Calculations on the reaction CH3N(CH)CH2CH(CH3)O* → CH3N(C)CH2CH(CH3)O* + H* on Ni(111) with optB88-vdW//rev-vdW-DF2 (remark: the same calculation in rev-vdW-DF2 missed its lab check) yield an activation barrier from the adsorbed reactant of 0.13 eV. Calculations on the carbon–vacancy complex (C(Si)–Va(O)) in α-quartz SiO2 (charge +1, spin 1/2, about C1 symmetry, nucleus: O with 2 Si at 1.61 to 1.62 Å, 1.62 Å from the atom with the most spin) with r2SCAN on HSE06 geometries (remark: this charge is never the stable one; in a test radical the isotropic part was over 25% off the all-electron value) yield an isotropic ¹⁷O hyperfine coupling a of -52.8 MHz and an axial ¹⁷O hyperfine coupling b (A∥ = a + 2b) of -13.3 MHz. Calculations on a Zn atom (bonded to 4 O at 1.90 to 2.09 Å) in amorphous InGaZnO4 of low density (5.53 g/cm³) (defect-free, quenched sample 8) with LAK on r2SCAN geometries (remark: such values missed their lab check; a learned potential made the glass) yield a quadrupole coupling C_Q of ⁶⁷Zn of 35.9 MHz. Calculations on an unsupported (110) film with a thickness of 2.9 nm, made of Mo (Im-3m) (13 atomic planes, ordered array of 7.1 N adatoms per nm² on the upper surface, at 300 K, current flow in the [1-1-1] direction, resolved by projecting onto atom-centered spheres) with r²SCAN yield a share of the ballistic conductance (layer 6 from the top) of 7.4 %, a share of the ballistic conductance (layer 7 from the top) of 7.5 %, a share of the ballistic conductance (layer 8 from the top) of 7.4 %, a share of the ballistic conductance (layer 9 from the top) of 7.3 %, a share of the ballistic conductance (layer 10 from the top) of 7.3 % and a share of the ballistic conductance (layer 11 from the top) of 7.2 %. With r2SCAN+rVV10, we obtain for a 4-atom In cluster on TiN(111), with a full layer of O in the places of the next N (lowest form found, unreacted with the surface) (remark: this method missed its lab check; an idealized termination) a binding energy per atom against isolated adatoms (positive if bound) of -0.24 eV, an energy to detach one atom as an isolated adatom of -0.42 eV, a binding energy per atom against free atoms (positive if bound) of 2.52 eV and an energy to split into adsorbed clusters of 2 and 2 atoms of -0.48 eV. With r²SCAN, we obtain for wurtzite AlN with Y on 25% of the cation sites, with the dopants filling adjacent basal planes in turn (stress-free, Al36Y12N48 cell) (remark: the cell is held, and may deform if free) a static permittivity perpendicular to c (at fixed strain) of 10.71 and a static permittivity along c (at fixed strain) of 10.15. Calculations on a surface O atom (bonded to H and Hf, and to Ta of the adsorbate; 0.1 Å above the adsorbate-free surface's top heavy atom) beside intact adsorbed Ta(NMe2)5 on (-111)-oriented monoclinic HfO2 after surface hydroxylation (2.3 × 10¹⁴ terminal and 2.3 × 10¹⁴ bridging OH groups/cm²) (surface concentration Γ = 0.76 nm⁻²) with r2SCAN ΔSCF on r2SCAN+rVV10 geometries (remark: its lab check passed, but had no case like this; at best metastable, as a reacted form is lower) yield a core-level O 1s binding energy (from the vacuum level of the adsorbate-free surface, calibrated to one measured line) of 535.94 eV, a core-level O 1s binding-energy shift (relative to the substrate's own line) of 0.74 eV, an initial-state part of the O 1s shift (relative to the substrate's own line) of 0.09 eV and a final-state (screening) part of the O 1s shift (relative to the substrate's own line) of 0.65 eV. Calculations on Pca2₁ ZrO2 with 6.25% Ce on the cation sites ((001) film, -1% biaxial strain, one Zr30Ce2O64 SQS, lowest-barrier unconstrained switching path found, 32 f.u.) with PBEsol (remark: not checked against measurements) yield a switching barrier of 29.1 meV per formula unit. With ωB97M-V//ωB97X-D3(BJ), we obtain for the exchange reaction SiH3N(CH3)2(g) + AlCl3(g) → SiH2ClN(CH3)2(g) + AlHCl2(g) a Eckart tunneling factor at the highest transition state (100 °C) of 1, a Eckart tunneling factor at the highest transition state (200 °C) of 1, a Eckart tunneling factor at the highest transition state (300 °C) of 1 and a Eckart tunneling factor at the highest transition state (400 °C) of 1. With HSE06 on r2SCAN+rVV10 geometries, we obtain for sphalerite-type Al0.67Sc0.33N with Ca and Si occupying 4.17% and 4.17% of the cation sublattice, respectively (fully relaxed, single Al28Sc16Si2Ca2N48 SQS) (remark: not checked against measurements) an energy relative to the wurtzite phase of 103.0 meV per formula unit. With optB88-vdW//rev-vdW-DF2, we obtain for the Al(C2H5)3 adsorbate on the Al3Sc(111) slab with mixed Al–Sc termination and a pre-existing Cl adlayer of 6.9 atoms/nm² (periodic surface cell of 1.16 square nanometres) (remark: the same calculation in rev-vdW-DF2 missed its lab check on clean surfaces; it binds differently on the clean surface) a change in adsorption energy from the clean surface (positive if weaker) of 0.50 eV. With harmonic transition-state theory on optB88-vdW//rev-vdW-DF2, we obtain for the reaction Ir(hfac)(CO)* → Ir(hfac)* + CO* on Ir(211) (hfac: hexafluoroacetylacetonate) (remark: the same calculation in rev-vdW-DF2 missed its lab check on barriers) a log10 of the forward rate constant in s⁻¹ (200 °C) of 11.5, a log10 of the forward rate constant in s⁻¹ (300 °C) of 11.9, a log10 of the forward rate constant in s⁻¹ (400 °C) of 12.2 and a log10 of the backward rate constant in s⁻¹ (300 °C, per site at unit coverages) of 8.8. Calculations on the AlH3Cl/W(110) adsorption system with RPBE//rev-vdW-DF2 (remark: the same calculation in rev-vdW-DF2 missed its lab check) yield a formation energy (against Al(s), HCl(g) and H2(g)) of -3.49 eV. Calculations on Au3SrGe (P4/nmm) with r²SCAN yield a lattice constant a of 6.308 Å and a lattice constant c of 5.559 Å. Experimentally, it has a = 6.264, c = 5.508 Å (173 K, diffraction). Calculations on the elementary step CH2C* → CH2* + C* on NbSi2(10-12) with Si termination with optB88-vdW//rev-vdW-DF2 (remark: not checked against measurements) yield a reaction energy (each species adsorbed separately) of 0.36 eV. Calculations on a rutile cell of 8 TiO2 formula units with 1 Ti replaced with Al and 1 H inserted interstitially (most stable configuration found, (110)-oriented film, +2% in-plane biaxial strain, P1 symmetry) with LDA (remark: not checked against measurements) yield a strain energy relative to the stress-free cell of 35.4 meV per formula unit and a mean in-plane stress (positive if tensile) of 8.5 GPa.